DFT results

| Compound | Symmetry | Case | Theory | Remark | Net moment [μB per atom] | experimental value |
|---|---|---|---|---|---|---|
| InTe3V | P3m1, No. 156 | - | PBE+D3(BJ) | - | 0.40 | - |
| FeMn6Ni7 | P4/mmm, No. 123 | (001) in-plane biaxial strain of -4.5%, no out-of-plane cell relaxation | PW91 | - | 2.11 | - |
| Na3Mn2F7 | I4/mmm | - | r2SCAN | - | 0.00 | - |
| Fe2CoPt3Ni2 | Pmm2 | +1% biaxial strain in the (001) plane | PBEsol | doubtful | 1.26 | - |
| Cl6MnSn | R3, No. 146 | +3% biaxial strain parallel to (0001) | BLYP | - | 0.62 | - |
| CoRu3 | Pmm2, No. 25 | - | PBEsol | - | 0.11 | - |
| VSn2S3Se3 | P3m1 | -3.6% uniaxial strain along [1-100], other dimensions held | PBE+D3(BJ) | - | 0.12 | - |
| MnTe2Zn | Cm, No. 8 | with the lattice vectors of CdMnTe2 | PBE+U | - | 0.00 | - |
| AlFe2Mn | I4/mmm, No. 139 | (100) in-plane biaxial strain of +1.5%, no out-of-plane cell relaxation | PBEsol | - | 0.00 | unstrained AlFe2Mn (L2_1, Fm-3m): saturation moment per atom 0.395 μB |
| Se5V2 | Cmmm, No. 65 | - | PBE | - | 0.13 | - |
| LiCr3O8 | Pnnm | -1% uniaxial strain along [001] | r2SCAN0 | not the ground state | 0.25 | - |
| FeTaO2S2 | P2/m | on the lattice of FeTaO2Se2 | LDA+U | - | 0.04 | - |
| VPtTe4 | P2/m | -1% biaxial strain in the (001) plane | PBE+D3(BJ) | - | 0.27 | - |
| CsFeNb2O7 | Pmc2_1, No. 26 | - | r2SCAN | - | 0.00 | - |
| Fe2NiRu2 | I4mm, No. 107 | - | revTPSS | - | 1.06 | - |
| TiMnGa2 | Cmmm | +1.5% biaxial strain in the (001) plane | LDA | - | 0.53 | - |
| Fe2MnNi3 | P2/m, No. 10 | -2.25% biaxial strain parallel to (001) | WC | - | 1.30 | - |
| CrLa2O6V | P2_1/c, No. 14 | - | PBE+U | - | 0.10 | - |
| Cr4N5Zr | R-3m, No. 166 | - | AM05 | - | 0.98 | - |
| Ba3MnO5 | I4/mcm, No. 140 | - | r2SCAN | - | 0.00 | - |
| Sc2MnSe4 | Fd-3m | -3% uniaxial strain along [001] | r2SCAN | - | 0.71 | unstrained Sc2MnSe4 (Fd-3m): saturation moment per atom 0.6786 μB (single crystal, in a saturating field, 0.5 K, pulsed-field magnetization to 23 T) |
| PdNi6 | Immm | -0.8% biaxial strain in the (010) plane | revPBE | - | 0.62 | - |
| C2CrMo | P4/mmm, No. 123 | - | r2SCAN | - | 0.50 | - |
| Li6MnNa2O6 | P6_3cm, No. 185 | - | r2SCAN | - | 0.00 | - |
| Mn2SeTe | P-6m2, No. 187 | - | rev-vdW-DF2 | - | 0.00 | - |
| Mn5Si3 | P6_3/mcm, No. 193 | with the lattice vectors of Nb5Si3 | optB86b-vdW | - | 1.77 | - |
| Au2Mn3PtSb3 | P3m1, No. 156 | - | PBEsol | - | 1.52 | - |
| Co2FeMnNi2Pt2 | P4/mmm, No. 123 | -1.2% biaxial strain parallel to (001) | r2SCAN | - | 1.52 | - |
| AlCuN2Rb | P-4m2, No. 115 | +1% biaxial strain parallel to (001) | PBEsol | - | 0.10 | - |
| Mn6SnGe | P4/mmm | - | PBE | not the ground state | 1.60 | - |
| BaCoO7P2 | P-1, No. 2 | - | r2SCAN | - | 0.27 | - |
| MnPd | P4/mmm, No. 123 | - | PBE+rVV10L | - | 0.00 | - |